Computed values

Within r²SCAN+rVV10, a (010)-oriented surface of YScSb2 in Pmmn (12.0 Å thick layer) is found to have a surface formation energy of 0.71 J/m^2.
A (110)-oriented surface of RhPt in I41/amd (8.2 Å thick layer) was studied in HSE06, where its work function Φ equals 4.69 eV.
Ti-site Zr in TiAgZn6 in P4/mmm (1 in every 4 substituted) was studied in PBEsol, where its substitutional energy equals -0.27 eV.
CaCu2Al in R-3m was studied in HSE06 (remark: doubtful: it includes the strain energy of another functional's geometry), where its ΔH_f equals -0.25 eV/atom.
Experimentally, Ti (phase not stated) has a mean surface energy of 1.7 J/m² (high temperature, printed temperature unit doubtful). A (11-20)-oriented surface of titanium (Ti) in R-3m (5.8 Å thick layer) was studied in PBEsol, where its surface formation energy equals 2.05 J/m^2.
In the lab, undoped HfS2 (CdI2-type layered hexagonal, P-3m1) shows a band gap of 2.01 eV (single crystal, 300 K, optical absorption). Hf-site Ir in 1T-hafnium disulfide in P-3m1 (1 in every 9 substituted) was studied in LDA, where its calculated widest gap in the density of states around E_F equals 0.991 eV and its calculated HOMO-LUMO energy gap ΔE_HL equals 0.000 eV.
Within HSE06, a (001)-oriented surface of molybdenum disilicide (MoSi2) in Pnma (4.2 Å thick layer) is found to have a DOS near E_F (about ±0.2 eV) of 0.193 states/eV per atom.
As measured, undoped Ga2O3 (β, C2/m) has a band gap of 4.7 eV. Within HSE06, a neutral Ar interstitial in Ga2O3 in P63/mmc (40-atom cell) is found to have a calculated widest gap in the density of states around E_F of 3.065 eV and a calculated HOMO-LUMO energy gap ΔE_HL of 3.065 eV.
Within TM, a (10-10)-oriented surface of Y3Pt2AgIn3 in P-62m (6.7 Å thick layer) is found to have a work function Φ of 3.47 eV.
A (010)-oriented surface of ordered Zr0.5Ti0.5PtSi in Pmc21 (14.9 Å thick layer) was studied in r2SCAN, where its mean distance to the closest neighbouring atom equals 2.507 Å, its height difference between the highest and lowest nuclei in the film equals 13.57 Å and its smallest interatomic separation equals 2.365 Å.
Within HISS, a neutral Zn-on-Ta antisite in TaCu2Zn3 in P4/mmm (24-atom supercell) is found to have a DOS near E_F (about ±0.4 eV) of 0.268 states/eV per atom.
Within PBEsol, hexagonal antiperovskite NaBa3N is found to have a ΔH_f of -0.38 eV/atom.
A neutral Ti-on-Ge antisite in Ti5Ge2Si in Fmmm (32-atom host supercell, chemical potentials taken from the elemental phases) was studied in LDA (remark: doubtful: it includes the strain energy of another functional's geometry), where its energy of formation equals 2.16 eV.
In experiments on Ti3Pt (Pm-3n), a = 5.024 Å (A15). Ti3Pt in Pm-3n was studied in r2SCAN, where its cell parameter a equals 5.023 Å.
Ti-site Zr in calcite-type titanium borate (1 in every 8 substituted) was studied in OFR2 (remark: doubtful: it includes the strain energy of another functional's geometry), where its substitutional energy equals -0.33 eV.
Within r2SCAN, Sn-site Rh in cubic perovskite barium stannate (1 in every 8 substituted) is found to have a total spin magnetic moment of the cell of 1 Bohr magnetons and a largest local spin magnetic moment μ_spin of 0.531 Bohr magnetons.
Within r2SCAN, LaPtSi2 in Cmcm is found to have a D_calc of 8.224 g/cc, a mean distance to the closest neighbouring atom of 2.639 Å, a cell parameter a of 4.364 Å, a b-axis lattice constant of 16.90 Å, a unit-cell edge length c of 4.271 Å and a mean nearest-neighbour (NN) distance of silicon for a coordination number of 3 of 2.454 Å.
ZrNi2Si6 in Immm was studied in LDA, where its calculated VBM–CBM gap equals 0.00 eV.
Mg-site Al (12-fold site) in SrMg6Zn4 in P-6m2 (1 in every 18 substituted) was studied in r²SCAN+SOC (remark: doubtful: it includes the strain energy of another functional's geometry), where its substitutional energy equals -0.03 eV.
Within vdW-DF-C09, the (001) surface of SrMg4Ag2 in P42/mnm (11.4 Å film) is found to have a work function Φ of 2.99 eV.
Within r²SCAN+D3(BJ), CaMgP2Te3Se3 in P1 (remark: doubtful) is found to have a directionally averaged hole effective mass (harmonic mean) of 0.987 m_e.
Sr4YPt4 in C2/m was studied in PET-OMAD-S (machine-learned potential) (remark: doubtful: it relaxed to a cell whose proportions differ from the given one's by over 8%), where its G_VRH equals 20.25 GPa, its Young's modulus E in the Hill approximation equals 53.78 GPa, its highest Γ-point phonon frequency of the simulation cell equals 176.3 cm-1, its VRH Poisson's ratio equals 0.328, its longitudinal wave speed c_L in a polycrystal equals 3.044 km s⁻¹ and its transverse wave speed c_T in a polycrystalline solid equals 1.540 km s⁻¹.
Within PBEsol, the (101) surface of BeCu2I4 in I-42m (15.8 Å film) is found to have an electron affinity of 2.69 eV.
Within r²SCAN+rVV10, a (100)-oriented surface of Pb3CdS4 in Imm2 (6.1 Å thick layer) is found to have a surface formation energy of 0.77 J/m^2.